First-principles data

iridium(IV) iodide (C2/m) / r2SCAN+rVV10 / average Ir Bader charge: 0.16 e / average I Bader charge: -0.04 e
gadolinium manganite (Pnma) / HSE06 / theoretical E_g: 1.83 eV [expt.: band gap 1.2 eV (UV-visible absorption)]
Co6FeMo (P4/mmm) / r2SCAN / DOS at E_F: 0.95 per eV per atom
CoGe (P6/mmm) / r2SCAN / K_0: 178 GPa
CdK2O4Pd (P2/m) / r2SCAN / EFG V_zz (Cd): 17.1 ×10²¹ V/m² / electric field gradient asymmetry η at the cadmium nucleus: 0.18
Al3PtY2 (R-3m) / r2SCAN / average Y Bader charge: 1.49 e / average Pt Bader charge: -3.03 e / average Al Bader charge: 0.01 e
F2ORu (Immm) / r2SCAN+rVV10 / electron effective mass along [010]: 0.16 m_0 / effective electron mass in the a direction: 14 m_0
IrNbNiRh (Pmmm) / r2SCAN / Nb 4d PDOS at E_F (states/eV/Nb atom): 0.18 / Ni 3d PDOS at E_F (states/eV/Ni atom): 0.48 / Rh 4d PDOS at E_F (states/eV/Rh atom): 0.38 / Ir 5d PDOS at E_F (states/eV/Ir atom): 0.36
LaSeF (P-6m2) / r2SCAN / splitting of the top two valence bands: 0.00 eV
Se8TlV5 (Cm) / r2SCAN / K/μ: 1.78 / speed of longitudinal sound waves: 4.02 km/s / transverse acoustic velocity: 2.28 km/s / mean sound velocity v_m: 2.53 km/s / Debye temperature θ_D: 272 K / lower limit of lattice thermal conductivity: 0.62 W/(m·K)
HfPd2Ti (P2_1/m) / r2SCAN / first-neighbor distance r(Ti–Pd): 2.74 Å / first-neighbor distance r(Hf–Pd): 2.78 Å
Al2LaRh2 (P4/nmm) / r2SCAN / real part of the dielectric function at 633 nm: 0.22 / ε″(633 nm): 19